HSE06 gives In2Al6Sb5As3 (space group P3m1) (biaxial ε_∥ = -1.5%, (0001) plane) (remark: doubtful: the run may have ended in a false, metastable or unconverged electronic or spin state) a computed band gap E_g of 0.33 eV.
r2SCAN predicts that Hg5PbS3Se3 (space group P3m1) (remark: doubtful: the gap is so narrow that the bands may be crossed or inverted) has a computed band gap E_g of 0.08 eV.
r²SCAN+D3(BJ) gives W2VSe6 (space group Cm) a density of states within about 0.2 eV of the Fermi energy of 0.430 states/eV per atom.
MACE-MPA-0+D3(BJ) (machine-learned potential) gives Mg7MnO8 (space group P4/mmm) (-0.5% uniaxial strain along [110]) a strain energy E_s of 0.199 meV atom⁻¹ and an applied uniaxial stress (σ > 0 for tension) of -1.329 GPa.
TM gives cubic BaZrO3 (biaxial ε_∥ = -2%, (110) plane) a volume of 14.5 Å^3/atom. Experiment gives unstrained BaZrO3 (Pm-3m) a volume of 14.73 Å³/atom (diffraction).
HSE06 predicts that LaSF (space group P4/nmm) has a computed direct band gap of 2.195 eV. Measurements on it find an optical gap of 2.8 eV (at an unstated temperature).
HSE12s gives Sb4Ta2O11 (space group P-1) a computed band gap E_g of 3.81 eV.
PET-OMat-S (machine-learned potential) gives In4Al3N2P5 (space group R3m) a formation energy of -0.24 eV/atom.
PBEsol+D3(BJ) gives Ag7Au2Sn3 (space group P3m1) a density of states within about 0.4 eV of the Fermi energy of 0.311 states/eV per atom.
PBEsol gives SrCuO2 (space group Cmcm) (+2% uniaxial strain along [010]) (remark: doubtful) a volume of 13.2 Å^3/atom.
MACE-MPA-0 (machine-learned potential) predicts that Pb2CN2Cl2 (space group C2/m) (remark: doubtful: it relaxed to a cell whose proportions differ from the given one's by over 8%) has a lowest zone-centre optic mode frequency (negative when imaginary) of 42.00 cm-1.
SCAN+rVV10 predicts that Hg2Zn6S7Se (space group P3m1) has a harmonic average of the effective mass of holes over crystal directions of 0.518 mₑ.
HSE06 predicts that Mg2ZrCrN4 (space group P2/m) has a net magnetization of 0.25 Bohr magnetons per atom.
r2SCAN predicts that Al4BP5 (space group R3m) has a crystallographic density D_x of 2.409 g/cm3, a ⟨d_NN⟩ of 2.250 angstrom, a unit-cell parameter a of 3.752 angstrom, a lattice constant c of 46.41 angstrom and an average distance from the Al site to its 4 nearest neighbors of 2.338 angstrom.
r2SCAN gives wolframite InTaO4 (space group P2/c) a unit-cell parameter a of 4.848 angstrom, a lattice parameter b of 5.811 angstrom, a lattice constant c of 5.179 angstrom, a crystallographic density D_x of 8.190 g/cm3, a ⟨d_NN⟩ of 1.967 angstrom and a β (conventional cell) of 91.30 °. In experiments on it, a = 4.832 Å (powder XRD, on the paper's own axes).
r2SCAN predicts that HfTi7O16 (space group P1) (under uniaxial strain of +2% in the [001] direction) has a harmonic average of the effective mass of holes over crystal directions of 1.549 mₑ, a strain energy E_s of 2.305 meV atom⁻¹ and an applied uniaxial stress (σ > 0 for tension) of 3.629 GPa.
PET-MAD-S 1.6 (machine-learned potential) predicts that BaHfP2 (space group R-3m) has a volume of 24.5 Å^3/atom.
r2SCAN gives In5GaSb3As3 (space group Cm) a formation energy of -0.28 eV/atom.
r2SCAN gives Ba2RuCdN (space group P4/mmm) a crystallographic density D_x of 6.396 g/cm3, a ⟨d_NN⟩ of 2.630 angstrom, a unit-cell parameter a of 5.841 angstrom, a lattice constant c of 3.820 angstrom and an average distance from the Cd site to its 22 nearest neighbors of 4.022 angstrom.
r2SCAN predicts that CdMg2SSe2 (space group Imm2) has a volume of 25.8 Å^3/atom.
PET-MAD-S 1.6 (machine-learned potential) predicts that In2Al4P3Sb3 (space group P3m1) (-2% biaxial strain in the (0001) plane) has a strain energy E_s of 8.090 meV atom⁻¹ and a mean in-plane stress (negative in compression) of -2.508 GPa.
HSE06 gives Rb2SrCaAsP (space group Pm) (under uniaxial strain of -1.5% in the [100] direction) a computed band gap E_g of 1.82 eV.
HSE12 predicts that RbCuCoTe2 (space group I-4m2) has a highest spin moment of any atom of 2.581 Bohr magnetons.
HSE06 gives TiAgCo2 (space group P4/mmm) (remark: doubtful) a density of states within about 0.2 eV of the Fermi energy of 0.347 states/eV per atom, a spin polarization ratio near the Fermi energy of 16.38 % and a highest spin moment of any atom of 1.822 Bohr magnetons.
EV93 gives CaTiPb2O6 (space group F-43m) (remark: doubtful) a harmonic average of the effective mass of holes over crystal directions of 1.440 mₑ.
r2SCAN gives Fe2Mn3Pt2Ni (space group Pmm2) a net magnetization of 2.34 Bohr magnetons per atom.
rev-vdW-DF2 gives AuH4WNTe4 (space group I-4) a lowest zone-centre optic mode frequency (negative when imaginary) of -158.1 cm-1.
PBEsol predicts that La3Pd4Cu4 (space group Immm) has a volume of 18.8 Å^3/atom.
mBEEF predicts that V3Ga3Al2 (space group Pmmm) has a density of states within about 0.2 eV of the Fermi energy of 0.653 states/eV per atom.
PET-OMAD-S (machine-learned potential) gives Hg3SbI3 (space group Pm) a bulk modulus of 15 GPa.
EV93 gives Li2C2N2SeS (space group P1) (P1 order with 56% unlike pairs) a computed band gap E_g of 4.42 eV.
HSE06 gives Mn6Te5S (space group R32) (remark: not the ground state; doubtful: it relaxed to a cell whose proportions differ from the given one's by over 8%) a formation energy of -0.70 eV/atom.